Calculated properties

Compound  Space group  System  Functional  Remark  Volume [Å3/atom]  experiment
WC-type TeZr  -  -  r2SCAN  -  24.3  volume 23.68 Å³/atom (diffraction)
Au3Cu  I4/mmm  -  r²SCAN+SOC  -  16.0  Au3Cu (Pm-3m): volume 17.07 Å³/atom (diffraction)
Hf2Mn3Mo  R-3m  -  optB86b-vdW  -  14.9  -
Ge3Pb  P-4m2  -  PBEsol  -  27.0  -
FePt4Pd4  I4/mmm  -  PET-OMat-S (machine-learned potential)  -  15.0  -
BiLaRb2Se4  P2/m  pressure: 1 GPa  PBEsol  -  31.4  -
Ag2Cu2Ru3  I4mm  -  optB88-vdW  -  14.5  -
CCl3F3Pb  C2/m  -  HSE06+D3  -  25.6  -
Sc5YGaN7  R3m  -  PBEsol  -  11.4  -
Co5Cr  Cmmm  -  PBEsol  doubtful  10.4  -
Al2Se4Zn  R-3m  +2% biaxial strain parallel to (0001)  r²SCAN+D3(BJ)  -  23.9  unstrained Al2Se4Zn (I-4): volume 23.58 Å³/atom (diffraction)
B8NbV7  C2  -  PBEsol  -  9.2  -
BiS2Tl  R3m  -  TM  -  26.7  BiS2Tl (R-3m): volume 26.59 Å³/atom (295 K, diffraction)
FePd3Pt5  Imm2  alternating spin-up and spin-down (110) planes  PBEsol  -  14.5  -
Nb4TiC4  I4/m  -  PBEsol  -  12.0  -
Au3Ta2  I4/mmm  -  PET-OMAD-S (machine-learned potential)  -  17.0  -
Cu2O4PdPt  P2/m  -3% uniaxial strain parallel to [001]  MACE-MPA-0 (machine-learned potential)  -  11.4  -
ordered Hg0.4Mg0.6Te  R3m  -  PBEsol  -  33.9  -
Ta5V4  I4/mmm  -  PET-OMat-S (machine-learned potential)  -  16.2  -
Au2Cs3NaSb2  Pm  -  PBEsol  -  37.1  -
As4Ga4HgS  R3m  +1.2% biaxial strain parallel to (10-10)  PBEsol  -  23.5  -
NiPt5Si2Sn  I-4m2  -  PET-OMat-S (machine-learned potential)  -  16.7  -
C18H10Cl2O2S2  P-1  -  PET-MAD-S 1.6+D3(BJ) (machine-learned potential)  -  11.2  volume 11.20 Å³/atom (130 K, diffraction)
AlTa6W5  Immm  -  r²SCAN+rVV10  -  16.7  -